Calculated properties

formula	space group	case	theory	remark	average volume per atom [Å3/atom]	lab value
MoWNi8	P4/m	-	PBEsol	-	11.2	-
Ag1 Ni1 Zr2	Fm-3m	-	r²SCAN	-	18.3	-
Cd2HgMgSe4	Pmm2	-	MS-B86bl	-	29.0	-
Zr2TeSe	Imma	-	r2SCAN+D3(BJ)	-	23.4	-
Fe2 Se5 Ta2 Te1	Pm	-	r2SCAN+D3(BJ)	not the ground state	23.0	-
LaRh2GeP	I4mm	-	BEEF-vdW	-	18.0	-
Ta2WCu	Fm-3m	-	MS2	-	15.7	-
Cd3 Hg1 S4	P-4m2	-	LDA	-	24.5	-
Cs3Au2Br	Immm	at 2 GPa	PET-OMat-S (machine-learned potential)	-	43.5	-
CsScSeTe	R3m	-	r²SCAN	-	32.7	-
Li2 Pb1 Se3 Sn1	Cm	-	PBEsol	-	23.9	-
1T-hafnium ditelluride	-	pressure: 1 GPa	HSE06+D3(BJ)	-	27.3	-
TaTiNb4Si4	P4/m	-0.5% biaxial strain in the (001) plane	HSE06	-	15.4	-
As1 Cu3 Mg2	R-3m	-	SevenNet-0 (machine-learned potential)	-	15.3	-
zinc metavanadate	Amm2	+1% (001) biaxial strain	PBEsol	-	15.0	unstrained ZnV2O6 (C2): volume 11.07 Å³/atom (diffraction)
Al2 B3 N5	R3m	-	r2SCAN+D3(BJ)	-	7.6	-
Ca1 Pb1 Pd2	Immm	-	r²SCAN	-	19.9	-
rutile iridium oxide	-	uniaxial [100] strain of +2%	OFR2	-	10.7	unstrained IrO2 (P42/mnm): volume 10.68 Å³/atom (diffraction)
Ir2 V1 Zn1	P4/mmm	pressure: 4 GPa	r²SCAN	-	13.5	-
Al1 Fe2 Si1	P4/mmm	-2.4% (100) biaxial strain	HSE06	-	10.3	-
indium nitride	F-43m	uniaxial [111] strain of +2.4%	MS0	-	15.9	unstrained InN (P63mc): volume 15.39 Å³/atom (diffraction)
ZrTi2Ru	P4/mmm	-	r²SCAN	-	17.1	-
ZnAlBiTe	R3m	-	PET-OMat-S (machine-learned potential)	-	31.7	-
CrGa2S4	P-3m1	+0.75% biaxial strain in the (0001) plane	rVV10	-	21.0	-
Rb2 Sn1 Sr1 Te4	I-42m	-	PET-MAD-S 1.6 (machine-learned potential)	-	39.6	-
As4 Ca1 La1 Mg4	C2/m	-	optPBE-vdW	-	24.2	-
F6 Li1 Ru1	P312	-	r2SCAN+D3(BJ)	-	11.6	-
Co1 Hf1 Ni1 Si3	R3m	-	r²SCAN	-	14.4	-
SrCa2F6	P-31m	-	HSE06	-	17.1	-
Al2 Ba2 Ge1 Si1 Zn4	Amm2	-	LDA	-	20.4	-
Au1 C1 Zr2	R-3m	-	MACE-MPA-0 (machine-learned potential)	-	17.2	-
Ru3 Ti2 Zr1	P4/mmm	-	r²SCAN	-	15.4	-